DFT results

Crystal & Symmetry & Case & Method & Remark & Result & lab value \\
\hline
zinc telluride (ZnTe) & - & (110) surface plane, 8.7-Å-thick slab & HSE06@PBE & - & ionization potential 5.7 eV & ionisation energy 5.75 eV ((110) face) \\
Cd4SSeTe2 & R3m & (11-20) surface, 6.6 Å film & DFT-r2SCAN & - & mean nearest-neighbour (NN) spacing 2.639 Å; slab thickness d between the centres of the outermost atoms 5.144 Å; shortest interatomic distance 2.476 Å & - \\
titanium tungsten silicide (TiWSi$_{4}$) & F222 & - & DFT-PBEsol & - & DOS near E$_{F}$ (about ±0.4 eV) 0.350 states/eV per atom & - \\
Ru-Ir compound RuIr & P4/mmm & neutral Ir vacancy (V$_{\mathrm{Ir}}$), supercell of 32 atoms, under iridium-rich conditions & MACE-MPA-0 (machine-learned potential) & - & defect formation energy 2.8 eV & - \\
(0001) alpha-Ti$_{2}$O$_{3}$ surface & - & 7.0-Å-thick slab & revPBE & doubtful: it includes the strain energy of another functional's geometry & surface energy per unit area 1.5 J/m^2 & - \\
cadmium telluride (CdTe) & - & - & PET-MAD-S 1.6 (machine-learned potential) & - & atomic volume 35 Å³/atom & volume 34.01 Å³/atom (diffraction) \\
tantalum vanadium selenide (Ta$_{3}$VSe$_{8}$) & C2/m & 2D sheet, 1-layer & DFT (LDA) & - & work function φ 5.2 eV & - \\
C$_{2}$Si & P3m1 & - & DFT-r2SCAN & - & a-axis lattice constant 2.930 Å; lattice parameter c 7.176 Å & - \\
Ta-Co compound Ta$_{2}$Co & I4/mcm & (101) surface plane, 5.7-Å-thick slab & DFT-PBEsol & - & work function φ 4.3 eV & - \\
barium titanium manganese antimonide (Ba$_{2}$TiMnSb$_{4}$) & I$\bar{4}$m2 & - & PET-OMat-S (machine-learned potential) & without LO-TO splitting & highest-frequency Γ mode without LO–TO splitting 231 cm⁻¹ & - \\
InGaAlAs3 & Imm2 & (010) surface, 10.3 Å film & DFT-r2SCAN & - & mean nearest-neighbour (NN) spacing 2.479 Å; slab thickness d between the centres of the outermost atoms 8.865 Å; shortest interatomic distance 2.412 Å & - \\
niobium tin sulfide (NbSnS$_{2}$) & P6$_{3}$/mmc & Se-on-S substitution (Se$_{\mathrm{S}}$), 1 out of 16 & DFT-PBEsol & doubtful & DOS near E$_{F}$ (about ±0.4 eV) 0.324 states/eV per atom & - \\
lithium gallium selenide (LiGaSe$_{2}$) & R3m & - & DFT-PBE & - & softest optical mode frequency at q = 0 (negative if unstable) 52.86 cm⁻¹ & - \\
wurtzite ZnSe & P63mc & (10-10) surface, 10.5 Å film & PBEsol+D3(BJ) & - & EA 4.0 eV & ZnSe (F-43m): electron affinity 4.09 eV (300 K) \\
(0001) hcp Cd surface & - & 15.9-Å-thick slab & DFT-PBE & doubtful: the k-mesh, or the interpolation on it, may be too coarse & work function φ 3.8 eV & Cd (hcp, P63/mmc): work function 4.01 eV (photoelectric) \\
(110) CsCl-type TiRu surface & - & 8.6-Å-thick slab & r²SCAN+rVV10 & - & DOS near E$_{F}$ (about ±0.2 eV) 0.627 states/eV per atom & - \\
(11$\bar{2}$0) rosiaite-type SrSb$_{2}$O$_{6}$ surface & - & 5.4-Å-thick slab & DFT-r2SCAN & - & EA 4.2 eV & - \\
(100) BaZnAsF surface & P4/nmm & 8.4-Å-thick slab & PBE+D3(BJ) & - & calculated E$_{gap}$ 1.0 eV & - \\
IrNiGeSi & Pmm2 & (110) surface, 6.8 Å film & DFT (LDA) & doubtful: it includes the strain energy of another functional's geometry & surface energy per unit area 1.3 J/m^2 & - \\
C11b Cr2Al & I4/mmm & (110) surface, 8.4 Å film & DFT-PBE & doubtful & DOS near E$_{F}$ (about ±0.2 eV) 0.737 states/eV per atom & - \\
barium strontium silicide (Ba$_{2}$SrSi$_{6}$) & P$\bar{1}$ & - & DFT-PBE & - & DOS near E$_{F}$ (about ±0.4 eV) 0.312 states/eV per atom & - \\
iron cobalt boride (Fe$_{3}$CoB$_{2}$) & Fmm2 & (110) surface plane, 7.2-Å-thick slab & DFT-r2SCAN & - & DOS near E$_{F}$ (about ±0.2 eV) 0.524 states/eV per atom; near-E$_{F}$ spin polarization -51.74 %; highest spin magnetic moment among all atomic sites 2.839 μB & - \\
hafnium aluminum carbide (Hf$_{5}$Al$_{2}$C$_{3}$) & R$\bar{3}$m & Nb-on-Hf substitution (Nb$_{\mathrm{Hf}}$) (site 3 of 3), 20% Nb-doped & vdW-DF & - & DOS near E$_{F}$ (about ±0.4 eV) 0.307 states/eV per atom & - \\
copper iodide (CuI) & P3m1 & 2D sheet, 2L & PBE+D3(BJ) & - & calculated minimum direct band gap 1.823 eV & bulk CuI (F-43m): band gap 3.1 eV (approximate value) \\